| crystal | space group | case | theory | remark | top zone-centre optical mode [cm⁻¹] | experiment |
|---|---|---|---|---|---|---|
| CaZn2O3 | P3m1 | at 6 GPa | PBEsol | without LO-TO splitting | 618 | - |
| La2Rh4GaAl3 | P-4m2 | - | PET-OMat-S (machine-learned potential) | without LO-TO splitting | 327 | - |
| β-InSe | P63/mmc | - | LDA | without LO-TO splitting | 236 | highest zone-centre phonon 227 cm⁻¹ (micro-Raman at room temperature) |
| TaRhCu2Ni2 | Imm2 | - | PET-OMat-S (machine-learned potential) | without LO-TO splitting | 409 | - |
| AgAu₃Sb | C2/c | - | r2SCAN | without LO-TO splitting | 130 | - |
| ZnSiO3 | Ibam | +2% uniaxial strain along [001], other dimensions held | r2SCAN | without LO-TO splitting | 1070 | - |
| Na₂SrCdSb₂ | P4̄m2 | - | PET-OMAD-S (machine-learned potential) | without LO-TO splitting | 172 | - |
| FeSi₂C₆P₆ | P3̄1m | - | r2SCAN+rVV10 | without LO-TO splitting | 1273 | - |
| Si₂HCl₅ | P2₁/c | - | PET-OMAD-S+D3(BJ) (machine-learned potential) | without LO-TO splitting | 2191 | - |
| ordered PbCdS₁.₅Se₀.₅ | Pmm2 | - | MACE-MPA-0 (machine-learned potential) | without LO-TO splitting | 228 | - |
| Re₅FeCo₄ | P4/mmm | - | SevenNet-l3i5 (machine-learned potential) | without LO-TO splitting | 311 | - |
| LaFeGa5 | P4/mmm | - | PET-OMat-S (machine-learned potential) | not the ground state; without LO-TO splitting | 234 | - |